First-principles data

hexagonal Y2Pt3Cu(10-10) surface (P63/mmc), 4.7 Å thick layer by DFT-PBEsol → calculated bandgap energy 0.0 eV
AuCu3 (I4/mmm), (100) surface, 3.7 Å film by DFT-r2SCAN → calculated bandgap energy 0.0 eV; vs measured: bulk AuCu3 (phase not stated): band gap = 0 eV (metallic, no gap)
triclinic Zr2CrWTa4C8 (P-1) by DFT-PBEsol (remark: doubtful: it relaxed to a cell whose proportions differ from the given one's by over 8%) → calculated bandgap energy 0.0 eV
orthorhombic IrGa2O6(100) surface (Pnnm), 9.0 Å thick layer by r²SCAN+D3(BJ) → calculated bandgap energy 0.0 eV
hexagonal Mg4IrRhGe2(11-20) surface (P-6m2), 8.5 Å thick layer by DFT-HSE06 → calculated bandgap energy 0.0 eV
D019 Ti3Sn(10-11) surface (P63/mmc), 3.4 Å thick layer by HISS → calculated bandgap energy 0.0 eV
orthorhombic TaPtGe (Pnma) by HISS+SOC → calculated bandgap energy 0.0 eV
tetragonal CrNi2(001) surface (I4/mmm), 10.7 Å thick layer by BLYP → calculated bandgap energy 0.0 eV
LaIrAl3, slab model of the (100) surface, around 9 angstroms thick, outermost aluminum swapped out for gallium by HISS+SOC → calculated bandgap energy 0.0 eV
cubic GdPdBi(110) surface (F-43m), 11.8 Å thick layer by DFT-HSE06 → calculated bandgap energy 0.0 eV; vs measured: bulk GdPdBi (F-43m): band gap = 0.07 eV (polycrystal, thermal activation of resistivity above room temperature)
orthorhombic Ga2GeO5(010) surface (Cmcm), 9.8 Å thick layer by DFT-HSE06 → calculated bandgap energy 4.1 eV
monoclinic BaAgBiTe3 (P21/m) by HISS → calculated bandgap energy 1.5 eV
DyVO4 (I41/a) by SCAN+rVV10 → calculated bandgap energy 0.0 eV; vs measured: DyVO4 (I41/amd): band gap = 3.65 eV (powder, diffuse reflectance)
MoPtPd, slab model of the (110) surface, film thickness ~11 Å, plane indexed on the ordered lattice, Ag replacing the outermost Pd atoms by DFT-r2SCAN → calculated bandgap energy 0.0 eV
hexagonal Ag3Al(11-20) surface (P-6m2), 8.7 Å thick layer by BLYP → calculated bandgap energy 0.0 eV
tetragonal GaSn2Bi (I-42d) by BEEF-vdW → calculated bandgap energy 0.0 eV